{"compound": "BaPtZnIn", "space_group": "R3m", "method": "DFT (r2SCAN)", "lowest optical phonon at the zone centre (negative if imaginary) [cm⁻¹]": 60.23}
{"compound": "ilmenite-type magnesium metagermanate", "space_group": "R-3", "method": "MACE-MPA-0 (machine-learned potential)", "volume [Å³ per atom]": 10.1, "experiment": "volume 9.67 Å³/atom (diffraction)"}
{"compound": "ScAg5", "space_group": "P4/mmm", "method": "hybrid DFT (HSE06)", "volume [Å³ per atom]": 18.5}
{"compound": "Ni4TiGe3", "space_group": "Im-3m", "method": "DFT (r2SCAN)", "remark": "without LO-TO splitting", "highest zone-center phonon frequency [cm⁻¹]": 267}
{"compound": "CdCN2", "space_group": "R-3m", "system": "+3% biaxial strain in the (11-20) plane", "method": "DFT-PBEsol", "remark": "without LO-TO splitting", "highest zone-center phonon frequency [cm⁻¹]": 2014}
{"compound": "Ga2AlBP4", "space_group": "I-42m", "method": "DFT-PBEsol", "remark": "doubtful", "static dielectric constant": 12.1}
{"compound": "B6Sb5P", "space_group": "P31m", "system": "+3% shear strain between [11-20] and [0001]", "method": "DFT (r2SCAN)", "remark": "doubtful", "mean electronic relative permittivity": 10.57, "long-wavelength refractive index (mean over directions)": 3.252}
{"compound": "HfInN2", "space_group": "P4/mmm", "method": "MACE-MPA-0 (machine-learned potential)", "volume [Å³ per atom]": 12.4}